First-principles data

r2SCAN predicts that Cu2IrO5 [No. 1] has a formation energy of -0.73 eV/atom.
r2SCAN+rVV10 gives Nb3MnP4 [No. 187] a density of 6.09 g/cm³, a cohesive energy of 5.68 eV/atom and a states at Fermi level of 0.193 per eV per atom.
r2SCAN gives Pu5AgHg2 [No. 10] (remark: the magnetic order is undecided) a magnetic moment of 0.00 μB/atom.
r2SCAN+rVV10 gives Zn3NiTe5 [No. 63] a volume of 28.1 Å³/atom.
r2SCAN gives Ir2OsO6 [Pnnm] a shear strain at the peak stress of 35 % and an ideal shear strength of the (001) planes along a of 38.3 GPa.
r2SCAN predicts that the (100) rocksalt SrSe surface has a surface energy of 0.41 J/m2.
r2SCAN predicts that the (20-21) Au3Ga4Al2 surface [No. 164] has a surface energy of 1.00 J/m2.
r2SCAN+rVV10 predicts that Ag2CuO(SeO3) [P-1] has a formation energy of -0.58 eV/atom.
r2SCAN+U gives rhombohedral FeF3 [R-3c] a bulk modulus of 24 GPa. Experimentally, it has a bulk modulus of 12 GPa (powder, high-pressure energy-dispersive X-ray diffraction).
HSE06 predicts that NiFe2SiO6 [No. 12] has a largest atomic moment of 4.01 μB, a magnetisation of 0.00 T and a lead of parallel spins over the best other order of -103 meV per magnetic atom.
r2SCAN predicts that Ti3Nb2Mn5 [No. 129] has a largest atomic moment of 1.64 μB, a magnetisation of 0.18 T and a size of the spin polarisation at Fermi level of 62 %.
HSE06+D3 gives Ag2TaXeF11 [No. 15] a formation energy of -1.86 eV/atom.